DFT results

Al14 Ce3 Ge6 Ni6 [P-3m1, no. 164]; r2SCAN; volume: 17.7 Å³/atom
Bi2 Cs1 F7 [P63/mmc, no. 194]; PBE; volume: 19.2 Å³/atom
I2 O1 Ta1 [C2/m, no. 12]; r2SCAN+rVV10; volume: 26.9 Å³/atom; vs lab value: volume 26.61 Å³/atom (293 K, diffraction)
Bi2 Ga1 In1 O6 [Cm, no. 8]; vdW-DF3-opt2; volume: 14.6 Å³/atom
Al6 Ce1 Li3 [P6/mmm, no. 191]; PBE; volume: 19.1 Å³/atom
tetragonal ZrOS [P4/nmm]; r2SCAN; volume: 13.8 Å³/atom; vs lab value: ZrOS (P213): volume 15.40 Å³/atom (diffraction)
V2O2(CO3) [C2/c]; r2SCAN; volume: 9.7 Å³/atom
Cl2 Gd1 La1 O2 [P4mm, no. 99]; r2SCAN; volume: 18.6 Å³/atom
I6 Te1 [P-1, no. 2]; r2SCAN+rVV10; volume: 46.0 Å³/atom
Cs3HgCd2As3 [P-62m]; HSEsol; volume: 33.8 Å³/atom
Cl6 Cr1 Cs2 [Fm-3m, no. 225]; r2SCAN+U+rVV10; volume: 28.5 Å³/atom
Cd4 Na2 S5 [R3m, no. 160]; r2SCANh; volume: 23.9 Å³/atom
Lu1 N1 S2 Zr1 [P21/c, no. 14]; HSE06; volume: 17.8 Å³/atom
Cu1 Na1 Te2 Zn1 [P3m1, no. 156]; PBE; volume: 26.6 Å³/atom
half-Heusler MgAgAs; r2SCAN; volume: 20.1 Å³/atom; vs lab value: volume 20.25 Å³/atom (diffraction)
Mo1 N4 Si1 Sr1 [I-4, no. 82]; PBE; volume: 16.6 Å³/atom
rhombohedral EuMo6S8; PBE; volume: 18.8 Å³/atom; vs lab value: volume 18.62 Å³/atom (112 K, diffraction)
Ba5SrO2(CO4)2 [Pmc21]; r2SCAN; volume: 15.7 Å³/atom
Ac2 Fe1 Mn1 O6 [I4/m, no. 87]; r2SCAN+U; volume: 12.7 Å³/atom
Cr1 Mo1 O6 W1 [P312, no. 149]; r2SCAN; volume: 10.5 Å³/atom
NaVN2 [I-42d]; PBE; volume: 13.8 Å³/atom
NiTa2Se2S3 [Cmc21]; r2SCAN+rVV10; volume: 20.8 Å³/atom
La2 Se3 Sn1 Th1 [Cc, no. 9]; r2SCAN+rVV10; volume: 27.5 Å³/atom
Ba2 Ni1 O6 Sb1 [Fm-3m, no. 225]; r2SCAN+U; volume: 13.3 Å³/atom
Ca1 La1 O4 Y1 [Cmc21, no. 36]; r2SCAN; volume: 14.8 Å³/atom
Au2 Cd1 Si1 Te4 [I222, no. 23]; r2SCAN+rVV10; volume: 29.7 Å³/atom
Bi2 Cl2 O4 Ti1 [I4/mmm, no. 139]; HSE06+D3; volume: 16.3 Å³/atom
Cl3 Cs1 Hg1 [P63/mmc, no. 194]; r2SCAN; volume: 31.4 Å³/atom; vs lab value: Cl3 Cs1 Hg1 (P21/c): volume 31.11 Å³/atom (diffraction)
Cl15 Eu8 F1 [Pm, no. 6]; r2SCAN+rVV10; volume: 23.8 Å³/atom
H2 In3 Ir3 U3 [P-62m, no. 189]; r2SCAN; volume: 18.1 Å³/atom
Ag1 Cu1 Se1 [Cmcm, no. 63]; r2SCAN; volume: 20.9 Å³/atom; vs lab value: Ag1 Cu1 Se1 (Pmmn): volume 17.57 Å³/atom (diffraction)
YTiGe [P4/nmm], no spin; r2SCAN; volume: 21.0 Å³/atom; vs lab value: YTiGe (P4/nmm): volume 20.85 Å³/atom (diffraction)